First-principles data

## CaInClBr2 (space group Cmcm), neutral Br vacancy, 30-atom cell
r2SCAN results
calculated maximum bandgap in the neighbourhood of the Fermi energy: 2.127 eV
calculated energy separation between the highest filled and lowest empty states: 0.759 eV

## YPo (space group Fm3̄m)
PBEsol results
V/N: 30.6 Å3/atom
experimental value: volume 30.53 Å³/atom (diffraction)

## cubic BAs (space group F-43m)
r2SCAN results
V/N: 13.7 Å3/atom
experimental value: volume 13.63 Å³/atom (diffraction)

## Cs₄CaF₅ (space group I4/m)
LDA results
density of states within about 0.4 eV of the Fermi energy: 0.145 states/eV per atom

## HfAgZn (space group P6̄2m)
r2SCAN results
density of states within about 0.4 eV of the Fermi energy: 0.547 states/eV per atom

## Li₂O (dilithium oxide) (space group P4₂/mnm), (110) slab, 9.1 Å thick film
r2SCAN results
valence band maximum below the vacuum level: 3.32 eV

## IrCuB (space group Fdd2), neutral Cu self-interstitial (Cuᵢ), 24-site supercell
r2SCAN results
density of states within about 0.4 eV of the Fermi energy: 0.235 states/eV per atom

## Ga₃P₂As (space group Pmn2₁), neutral Ga-site vacancy (VGa) (next to 1 As and 3 P), 24-site supercell
HSE06 results
calculated maximum bandgap in the neighbourhood of the Fermi energy: 1.362 eV
calculated energy separation between the highest filled and lowest empty states: 0.000 eV